Computed values

At the PET-OMAD-S (machine-learned potential) level, Cd2STe in Pmn21, #31 shows a bulk modulus K of 48 GPa.

According to PBE, a neutral vacancy on the W sublattice (V(W)) in tantalum tungsten molybdenum nitride Ta2WMoN4 in P-6m2, #187 (32-atom simulation cell) has a mean outward relaxation of the nearest neighbours around the defect of 0.060 Å and a largest atomic shift in the host crystal of 0.195 Å.

According to TPSS, the niobium tungsten vanadium carbide NbW2V3C3 in R3, #146 has an atomic volume of 11.9 A^3/atom.

At the PBE+D3(BJ) level, a sheet of In4Se3S in Cm (1 layer) shows a mean distance to the closest neighbouring atom of 2.616 Å, a thickness d from the bottommost to the topmost atom of 5.435 Å, a lattice parameter a of 3.989 Å and a lattice parameter b of 6.902 Å.

According to PBEsol, a substitutional F impurity at the O site (F(O)) in bismuth oxyselenide in I4/mmm, #139 (substituted fraction x = 1/10) has a lattice parameter a of 3.872 Å, a unit cell dimension c of 12.31 Å, an average nearest-neighbor distance at the 4-coordinate dopant site of 2.468 Å and a relative change in volume per atom of 1.007 %.

At the r2SCAN+D3(BJ) level, a 2D sheet of Ga2TeSe in P-3m1, #164 (thickness of 3 layers) shows a theoretical E_gap of 1.33 eV. In the lab, GaTe0.5Se0.5 (alloy, monoclinic, C2/m) shows a band gap of 1.8 eV (nanostructure, photoluminescence).

According to PET-MAD-S 1.6+D3(BJ) (machine-learned potential), a 2D sheet of tin platinum sulfide SnPtS4 in P2/m, #10 (number of layers: 1) has a cleavage energy of 0.38 J/m^2.

According to HSE06, a neutral vacancy on the S sublattice (V(S)) (next to 3 In) in a sheet of indium gallium sulfide InGaS2 (36-atom simulation cell) has a theoretical maximum gap around the Fermi energy of 1.899 eV and a theoretical occupied-unoccupied gap of 1.899 eV.

At the LDA+U level, the (10-10) surface of zincite (zinc oxide) (11.2 Å thick) shows an ionization energy of 6.60 eV. In experiments on the (10-10) surface of ZnO (P63mc), the ionisation energy is 7.82 eV ((10-10) face).

At the LDA level, a substitutional S impurity at the P site (S(P)) in zinc germanium phosphide in P-4m2, #115 (substituted fraction x = 1/16) shows a theoretical occupied-unoccupied gap of 0.000 eV.

According to r2SCAN, a 2D sheet of rhombohedral molybdenum disulfide (number of layers: 1) has an ionization energy of 6.11 eV. In experiments on MoS2 (2H monolayer, P63/mmc), the ionisation energy is 6.02 eV (monolayer, UPS).

According to TPSS, a substitutional P impurity at the Sn site (P(Sn)) in strontium aluminum tin hydride SrAlSnH in P3m1, #156 (substituted fraction x = 1/9) (remark: doubtful: it includes the strain energy of another functional's geometry) has a substitutional energy of -0.52 eV.

According to PBE, the (110) surface of MgHg2 in I4/mmm (13.8 Å film) has a DOS within ~0.2 eV of E_F of 0.345 states/eV per atom.

According to PBEsol, a neutral Bi antisite on the Sb site (Bi(Sb)) in La2SbBi in R-3m, #166 (28-site supercell, all Δμ = 0 relative to the elemental phases) has an E_f of 0.39 eV.

According to MACE-MPA-0+D3(BJ) (machine-learned potential), CdBiS2Br in C2/m has an atomic volume of 24.7 A^3/atom. As measured, CdBiS2Br (C2/m) has a volume of 24.94 Å³/atom (293 K, diffraction).

According to rev-vdW-DF2, GeBi2Te4 in R-3m has an atomic volume of 32.5 A^3/atom. Experiment gives GeBi2Te4 (R-3m) a volume of 29.61 Å³/atom (diffraction).

At the r2SCAN level, the (110) surface of titanium vanadium germanide TiVGe4 in F222, #22 (8.5 Å thick) shows a surface energy per unit area of 1.49 J/m^2.

According to MACE-MPA-0 (machine-learned potential), a neutral O vacancy (site 1 of 6) in Mg3CdZn2O6 in P1 (24-atom cell, from the pure elements) has an E_f of 5.15 eV.

At the GLLB-SC level, a 2D sheet of germanium monoxide in P4/nmm, #129 (number of layers: 1) shows a directionally averaged hole effective mass (harmonic mean) of 8.599 mₑ.

At the HSE06 level, AsSbCl3I3 in P3 shows a theoretical E_gap of 3.50 eV.

At the r2SCAN level, the (10-10) Pd6GeSi2 surface in P-62m, #189 (5.7 Å thick) shows a workfunction of 4.73 eV.

At the PBEsol level, the (010) Li4GeSiS6 surface in Cm, #8 (11.8 Å thick) (remark: doubtful: it includes the strain energy of another functional's geometry) shows a surface energy per unit area of 0.26 J/m^2.

At the PBEsol level, the (11-20) InAlPSb surface in R3m, #160 (4.3 Å thick) shows a theoretical lowest direct bandgap of 1.740 eV.

At the optB88-vdW level, W2Nb2SeS3Te4 in P3m1 (remark: doubtful: it includes the strain energy of another functional's geometry) shows a mixing enthalpy with respect to P3m1 WNbS2Te2 and P3m1 WNbSe2Te2 of 5.894 meV atom⁻¹.

At the BLYP level, a 2D sheet of Hf2Te3S3 shows a DOS within ~0.4 eV of E_F of 0.188 states/eV per atom.

According to r2SCAN+rVV10, the (100) FeB-type hafnium monosilicide surface (6.9 Å thick) has a workfunction of 2.91 eV.

At the PBEsol level, Sb4Se3Te3 in P-1, #2 shows a lattice parameter a of 4.139 Å, a lattice parameter b of 7.121 Å and a unit cell dimension c of 10.23 Å.

According to HSEsol, the (11-20) surface of magnesium cadmium selenide MgCdSe2 in P3m1, #156 (8.6 Å thick) has a theoretical E_gap of 2.90 eV.

At the LDA level, the (001) surface of molybdenum silicide MoSi in P213, #198 (4.8 Å thick) (remark: doubtful: it includes the strain energy of another functional's geometry) shows a surface energy per unit area of 2.49 J/m^2.

At the PBE+D3(BJ) level, the (110) SnSSe surface in Imma, #74 (5.3 Å thick) (remark: doubtful: it includes the strain energy of another functional's geometry) shows a surface energy per unit area of 0.48 J/m^2.

According to PBEsol+D3(BJ), the (010) intermetallic AgCu4Al5 surface in Cm, #8 (8.2 Å thick) has a workfunction of 4.67 eV.

According to WC, the (100) surface of LiFeP in P4/nmm (5.5 Å film) (remark: doubtful) has a workfunction of 4.32 eV.